At the MACE-MPA-0 (machine-learned potential) level, Pb2ZrSnO6 (P4mm) (remark: without LO-TO splitting) shows a highest zone-center phonon frequency of 695 cm⁻¹.
According to MACE-MPA-0 (machine-learned potential), Fe15Co (No. 221) (-1% uniaxial strain along [001]) has an energy relative to the unstrained cell of 0.706 meV/atom and a uniaxial stress, positive in tension of -1.931 GPa.
At the PBE level, ordered AgAl0.5Ga0.5Se2 (No. 82) shows a calculated smallest direct gap of 0.645 eV.
According to PBEsol, ordered BeSe0.25S0.75 (No. 215) has a density of 2.959 g/cm³, a mean distance to the nearest neighbour of 2.118 Å, a lattice constant a of 4.912 Å and a mean distance from the Be site to its 4 nearest neighbours of 2.128 Å.
At the PET-OMat-S (machine-learned potential) level, ordered Sc2IrIn0.5Al0.5 (No. 47) shows a lowest optical phonon at the zone centre (negative if imaginary) of 51.25 cm⁻¹.
At the vdW-DF-cx level, HgCd2S2Se (No. 156) (remark: without LO-TO splitting) shows a highest zone-center phonon frequency of 284 cm⁻¹.
At the PET-OMat-S (machine-learned potential) level, RuSbAs (No. 31) shows a formation energy of -0.3 eV per atom.
At the PBEsol level, Mg2BVO6 (No. 146) (remark: doubtful) shows a hole mass (harmonic mean over directions) of 2.538 m_e.
According to EAM (force field), W2Al (P42/mnm) (+0.5% biaxial strain in the (110) plane) has a volume of 17 Å³ per atom.
According to PBEsol, a nanosheet of ordered In0.5Ga0.5S (on the lattice of InGaSe2) (remark: doubtful) has an ionization potential of 6.0 eV.
According to optB88-vdW, Ti3CoPd2Ge3 (No. 38) (+2% uniaxial strain along [001]) has a volume of 15 Å³ per atom.
According to PBEsol, SrLa (No. 166) has a density of states within about 0.2 eV of the Fermi level of 1.692 states/eV per atom, a mean Fermi velocity of 2.549 10⁵ m/s and an energy relative to the Cmmm structure of -21.85 meV/atom.
According to r2SCAN, anatase titanium dioxide (No. 141) (-1.2% biaxial strain in the (001) plane) has a mean electron effective mass of 0.65 electron masses. When unstrained TiO2 (anatase, I41/amd) is measured, the electron mass is 1 m_e (approximate).
At the HSE06@PBE level, a sheet of TlGaTe2 shows a calculated smallest direct gap of 1.282 eV.
At the GFN1-xTB (tight binding) level, ordered Ga0.5Al0.5As (No. 216) shows a volume of 23 Å³ per atom.
According to vdW-DF-cx, ordered Sc0.5Al0.5N (No. 12) (-0.8% biaxial strain in the (010) plane) has a calculated smallest direct gap of 1.164 eV.
At the PBEsol level, hafnium silicate (HfSiO4) (No. 150) shows a formation energy of -2.9 eV per atom. As measured, HfSiO4 (hafnon (zircon structure), I41/amd) has a formation enthalpy of -2050.6 kJ/mol, or -3.5422 eV/atom (298 K, drop solution calorimetry).
At the PBE0@PBE level, ordered Zn0.25Cd0.75S (No. 215) shows a calculated band gap of 3.0 eV.
According to PBEsol, FeCo3Ni3Ge (No. 99) has a formation energy of -0.1 eV per atom.
At the PBE level, KCuZrS3 (No. 63) (+2% biaxial strain in the (100) plane) (remark: doubtful) shows a hole mass (harmonic mean over directions) of 0.553 m_e.
According to PBE, HfTi4Al2N7 (No. 160) has a density of states within about 0.4 eV of the Fermi level of 0.306 states/eV per atom.
At the r2SCAN level, a sheet of In3GaSe3S (+0.75% biaxial strain in its plane) (remark: doubtful) shows a hole mass (harmonic mean over directions) of 3.057 m_e.
According to PBEsol, a sheet of In3SbTe6 (remark: doubtful) has an ionization potential of 5.2 eV.
According to LAK, Zr2CN (R-3m) (+1% biaxial strain in the (0001) plane) has a calculated band gap of 0.0 eV.
At the PBE level, RhPd (P4/mmm) shows a density of states within about 0.2 eV of the Fermi level of 1.731 states/eV per atom and a mean Fermi velocity of 3.599 10⁵ m/s.
According to LDA, ordered AlP0.5As0.5 (No. 156) has a lowest optical phonon at the zone centre (negative if imaginary) of 50.55 cm⁻¹ and a mean electronic relative permittivity of 8.864.
According to WC, a sheet of In2SeS (remark: doubtful) has an electron affinity of 4.6 eV.
At the LDA level, fcc cobalt shows a volume of 10 Å³ per atom. When it is measured, the volume is 11.13 Å³/atom (diffraction).
According to LDA, KTiOSe (No. 25) has a volume of 22 Å³ per atom.
According to PBE, Ru2Al3 (No. 139) has a lattice constant a of 3.099 Å, a lattice constant c of 14.37 Å, a density of 6.810 g/cm³ and a mean distance to the nearest neighbour of 2.559 Å.
According to HSE06, YSc6GaN8 (No. 25) has a calculated band gap of 1.2 eV.
According to PBE, ordered Sn0.5Ge0.5Se (No. 31) has a calculated band gap of 0.5 eV.